DFT results

DFT-LDA run on InMnV (I4mm) finished: enthalpy of formation = 0.05 eV/atom
DFT (PBEsol) run on AlBaGeIn2 (Imm2) finished: polycrystalline longitudinal sound velocity = 3.647 km s⁻¹, speed of sound (shear waves, polycrystal) = 1.989 km s⁻¹, Debye temperature (elastic) = 222.9 K
GW (G0W0@HSE06) run on F3Li2Rb (I4/mmm) finished: theoretical bandgap = 11.93 eV
modified Tersoff (force field) run on hexagonal diamond Si (P63/mmc), -1% uniaxial strain along [0001] finished: atomic volume = 19.9 Å3/atom [observed: unstrained Si (Fd-3m): volume 20.02 Å³/atom (298 K, diffraction)]
HSE06 hybrid DFT run on AgIn2Ga3S4Se4 (P2) finished: average distance between In and its 4 nearest neighbours = 2.510 angstrom, average distance between Ga and its 4 nearest neighbours = 2.379 angstrom
r2SCAN meta-GGA run on AuBa2Pt (Amm2) (remark: doubtful: two programs disagree under PBEsol) finished: b = 4.424 angstrom
MACE-MPA-0 (machine-learned potential) run on CoCrNi2 (P4/mmm) (remark: without LO-TO splitting) finished: ω_max(Γ) = 260 cm^-1
HSE06 hybrid DFT run on HTi2 (C2/m) finished: density of states N(E) averaged over approximately E_F ± 0.2 eV = 0.730 states/eV per atom, avg. Fermi velocity v_F = 4.764 10⁵ m/s
r2SCAN meta-GGA run on Cd3Be3S2Se4 (P3m1) finished: atomic volume = 21.6 Å3/atom
optPBE-vdW run on S6SnTaTi (P3m1) finished: enthalpy of formation = -1.02 eV/atom
DFT-LDA run on Al2C2Ca (P-3m1) finished: orientationally averaged effective hole mass (harmonic average) = 0.486 m0
BEEF-vdW run on Ba2FeO6Ti (Fm-3m) finished: density of states N(E) averaged over approximately E_F ± 0.2 eV = 0.189 states/eV per atom, spin polarization near the Fermi level = 75.96 %, maximum spin magnetic moment on a single atom = 3.277 μ_B
HSE03 run on As3Mg4Rb (P4/mmm) finished: theoretical bandgap = 1.55 eV
DFT (PBEsol) run on MoS3 (Imma), +2% biaxial strain in the (001) plane, other dimensions held finished: density of states N(E) averaged over approximately E_F ± 0.2 eV = 0.663 states/eV per atom, strain energy = 11.76 meV/atom, mean in-plane stress σ_∥ (positive = tensile) = 4.915 GPa
WC run on BaBiHgK (F-43m) finished: enthalpy of formation = -0.63 eV/atom
r2SCAN+D3(BJ) run on PSb3 (P-1) (remark: without LO-TO splitting) finished: ω_max(Γ) = 303 cm^-1
PET-OMAD-S (machine-learned potential) run on Ag3CdPt6 (Pm), +2.25% (010) biaxial strain finished: atomic volume = 16.1 Å3/atom
r2SCAN meta-GGA run on Cd3HgO4 (Pmmm), +3% strain applied along the [010] axis finished: lattice parameter a = 3.327 angstrom, b = 4.863 angstrom, c-axis lattice parameter = 6.667 angstrom, density ρ = 9.267 g/cm³, ⟨d_NN⟩ = 2.341 angstrom, distance from mercury to the closest atom in its first coordination shell = 2.405 angstrom
HLE16 run on c-zirconium(IV) nitride, -1% (001) biaxial strain finished: theoretical E_g^dir = 0.800 eV [observed: unstrained Zr3N4 (cubic Th3P4 type, I-43d): band gap 1.6 eV (direct; spectroscopy combined with theory, soft X-ray spectroscopy)]
vdW-DF-C09 run on CoIrNbRu (Pmmm), +1.6% (001) biaxial strain finished: density of states N(E) averaged over approximately E_F ± 0.2 eV = 0.840 states/eV per atom, avg. Fermi velocity v_F = 4.154 10⁵ m/s, strain energy = 9.512 meV/atom, mean in-plane stress σ_∥ (positive = tensile) = 6.738 GPa
DFT (PBEsol) run on Ge4NiPt3Ti4 (P-43m) (remark: doubtful) finished: mean high-frequency relative permittivity = 20.13, long-wavelength index of refraction (isotropic average) = 4.487
r2SCAN meta-GGA run on Ga4HfMo2Ti5 (C2/m), +2.4% (001) biaxial strain (remark: without LO-TO splitting) finished: ω_max(Γ) = 290 cm^-1
r2SCAN meta-GGA run on Hg2NiRh (P4/mmm) finished: density of states N(E) averaged over approximately E_F ± 0.2 eV = 0.293 states/eV per atom, avg. Fermi velocity v_F = 6.061 10⁵ m/s
DFT (PBEsol) run on LiOsSnV (F-43m) finished: incompressibility = 177 GPa
r2SCAN+SOC run on Ag2CuZr (I-4m2), at the lattice parameters of ZrAuAg2 finished: density of states N(E) averaged over approximately E_F ± 0.2 eV = 0.692 states/eV per atom, avg. Fermi velocity v_F = 4.003 10⁵ m/s
HISS+SOC run on Ge2Ir (Fm-3m), at the lattice parameters of IrSn2 finished: theoretical bandgap = 0.00 eV
r2SCAN meta-GGA run on Cd2P3SbSn2 (C2), +4.5% (010) biaxial strain, out-of-plane dimension fixed (remark: doubtful: the gap is so narrow that the bands may be crossed or inverted) finished: theoretical bandgap = 0.07 eV
r2SCAN+SOC run on AgCd5Pd2 (Cmmm) finished: enthalpy of formation = -0.25 eV/atom
r2SCAN+SOC run on PdTi (P4/nmm) finished: density of states N(E) averaged over approximately E_F ± 0.2 eV = 0.914 states/eV per atom
PET-OMat-S (machine-learned potential) run on AlGa2N4Sc (P3m1) finished: G_VRH = 74.47 GPa, E_Hill = 193.1 GPa, c11 = 284.8 GPa, c12 = 104.4 GPa, c13 = 88.17 GPa, c33 = 293.9 GPa
DFT (PBEsol) run on AlInLi2Se4 (I-4) finished: incompressibility = 36 GPa
PET-OMat-S (machine-learned potential) run on molybdenum diphosphide (Cmc2_1), -1% strain applied along the [100] axis finished: wavenumber of the lowest-lying optical phonon at the Brillouin zone centre (negative if imaginary) = 180.3 cm^-1